{"compound": "Sc₅Ge₃", "space_group": "P6₃/mcm, hexagonal", "method": "PBE0", "lattice parameter a [Å]": 7.928, "lattice constant c [Å]": 5.885, "observed": "a = 7.94, c = 5.88 Å (hexagonal)"}
{"compound": "beta-K₂SO₄", "method": "SCAN", "volume per atom [Å³/atom]": 15.1, "observed": "volume = 15.17 Å³/atom (15 K, diffraction)"}